When a (001)-oriented surface of ZrOSe [P2₁3, no. 198] (8.7 Å thick layer) is calculated with HSE03, the calculated minimum vertical band gap is 2.421 eV. In the lab, bulk SiC (cubic, F-43m) shows a smallest direct gap of 6.0 eV (300 K). We ran DFT-PBEsol on a (110)-oriented surface of 3C-carborundum (H-terminated 4.6 Å slab) and found that its calculated minimum vertical band gap is 2.747 eV. When a free-standing 2D crystal of alpha-hafnium nitride bromide (3-layer slab) is calculated with HSE06@PBE, the calculated minimum vertical band gap is 3.331 eV. When a (100)-oriented surface of ZrHfSrBaO₆ [I4̄, no. 82] (8.8 Å thick layer) is calculated with DFT-PBE, the calculated minimum vertical band gap is 3.664 eV. Measurements on RuSi0.5Ge0.5 (alloy, P213) find a band gap of 0.2 eV (electrical transport). When Ru₂GeSi [P2₁, no. 4] is calculated with hybrid DFT (HSE06) (remark: doubtful: the step to a band edge, which was taken from another method's bands, may not hold here), the calculated minimum vertical band gap is 0.760 eV. When Al₂GaP₃ [P3m1, no. 156] is calculated with HSE06@PBE, the calculated minimum vertical band gap is 2.981 eV. When a slab cut parallel to the (112̄0) plane of ZnCdS₂ (film thickness ~8 Å, plane indexed on the ordered lattice, Te replacing the outermost S atoms) is calculated with SCAN, the calculated minimum vertical band gap is 2.601 eV. In the lab, ZnMgO2 (alloy, P63mc) shows a band gap of 4.5 eV (film). When a (010)-oriented surface of ZnMgO₂ [Cm, no. 8] (6.5 Å thick layer) is calculated with DFT-PBE, the calculated minimum vertical band gap is 2.166 eV. In the lab, bulk ZrTiO4 (alloy, Pbcn) shows a band gap of 3.65 eV (diffuse reflectance at room temperature). We ran DFT-PBEsol on a (100)-oriented surface of zirconium titanate [I4̄m2, no. 119] (3.9 Å thick layer) and found that its calculated minimum vertical band gap is 3.939 eV. We ran r2SCAN+rVV10 on a (110)-oriented surface of InScN₂ [P4/mmm, no. 123] (4.5 Å thick layer) and found that its calculated minimum vertical band gap is 0.852 eV. In experiments on GeSe (Pnma), the smallest direct gap is 1.52 eV (nanostructure, 4 layers, diffuse reflectance). When a free-standing 2D crystal of α-germanium(II) selenide [Pnma, no. 62] (2-layer slab) is calculated with hybrid DFT (HSE06), the calculated minimum vertical band gap is 1.429 eV. We ran DFT (r2SCAN) on a (112̄0)-oriented surface of PbGe₃ [P3m1, no. 156] (4.2 Å thick layer) and found that its calculated minimum vertical band gap is 0.721 eV.